Compound, Space group, System, experiment, Functional, Remark, Result
tetragonal Pd2TaV, #99, -, -, PBEsol+DMFT, -, calculated band-gap energy 0.0 eV
orthorhombic Al2GaN3, #44, "+1.5% uniaxial strain along [001], other dimensions held", -, r2SCAN, -, average nearest-neighbor distance 1.906 Å; shortest bond length from Ga to its first coordination sphere 1.957 Å; maximum distance from Ga to its first-shell neighbors 1.971 Å
hexagonal Cd3Ti4, #191, -, -, SevenNet-0 (machine-learned potential), -, bulk elastic modulus 104 GPa
trigonal Au2P2Zr, #164, -, -, HSE06, -, atomic volume 18 Å³/atom
Rb2GeCl2Br4, C2/m, -, -, HISS, -, calculated minimum direct energy gap 2.434 eV
triclinic Al2O11Si2Sn2, #2, -, -, SevenNet-0+D3(BJ) (machine-learned potential), -, bulk elastic modulus 37 GPa
stannite Cu2ZnSiTe4, I-42m, "+1.5% uniaxial strain along [110], other dimensions held", -, PET-OMAD-S (machine-learned potential), -, lowest Γ-point phonon frequency excluding acoustic modes (imaginary reported as negative) 52.29 cm⁻¹
rhombohedral H2HfSe, #160, -, -, WC, -, conduction-band effective mass 0.30 m₀
hexagonal AlCaCu, #189, -, -, LDA (VWN), -, "near-Fermi-level density of states (DOS, window half-width ≈ 0.2 eV) 0.547 states/eV per atom"
orthorhombic Cd3MgSeTe3, #38, -, -, BEEF-vdW, -, conduction-band effective mass 0.08 m₀
tetragonal GaMgYZn2, #119, -, -, OFR2, -, "near-Fermi-level density of states (DOS, window half-width ≈ 0.2 eV) 0.419 states/eV per atom"
rhombohedral GaNaO2, #166, -, -, vdW-DF3-opt2, doubtful, lowest Γ-point phonon frequency excluding acoustic modes (imaginary reported as negative) 167.5 cm⁻¹
tetragonal O4SiTi, #82, -, -, LDA+U, doubtful, conduction-band effective mass 4.57 m₀
SnS, P3m1, -, "SnS (orthorhombic, Pnma): smallest direct gap = 1.3 eV (approximate)", HSE06, -, calculated minimum direct energy gap 1.835 eV
orthorhombic CPbSi4, #44, -3.6% uniaxial strain along [010], -, PET-OMat-S (machine-learned potential), -, E_strained − E_unstrained 9.297 meV per atom; uniaxial stress (tension positive) -4.316 GPa
rhombohedral Cl6GeNa2Sn, #146, -1% uniaxial strain along [1-100], -, r2SCAN, -, ε(0) 5
cubic AlO6RuSr2, #225, +1% biaxial strain in the (001) plane, -, r2SCAN, not the ground state, max. atomic spin moment m_s 1.706 μB; E_strained − E_unstrained 2.401 meV per atom; average in-plane stress (tensile positive) 3.298 GPa
cubic InNb3, #223, -, volume = 18.64 Å³/atom (diffraction), AM05, -, atomic volume 18 Å³/atom
tetragonal As2Ga2InP, #119, -, -, optB88-vdW, -, atomic volume 24 Å³/atom
vacancy-ordered double perovskite Cs2PtCl6, Fm-3m, at 3 GPa, Cs2PtCl6 (Fm-3m) at ambient pressure: optical gap = 2.16 eV (powder), HSE06@PBE, -, calculated band-gap energy 3.0 eV
TiSnTe4, P3m1, -0.75% biaxial strain in the (0001) plane, -, rVV10, -, atomic volume 31 Å³/atom
monoclinic CsF6Ge2K, #6, -, -, r2SCAN, -, ε(0) 6
tetragonal HfMgPdZr, #99, -, -, PET-OMat-S (machine-learned potential), -, atomic volume 20 Å³/atom
orthorhombic InPt2Zn, #25, on the lattice of MgPt2In, -, HISS, -, "near-Fermi-level density of states (DOS, window half-width ≈ 0.2 eV) 0.229 states/eV per atom; average Fermi velocity 12.98 10⁵ m/s"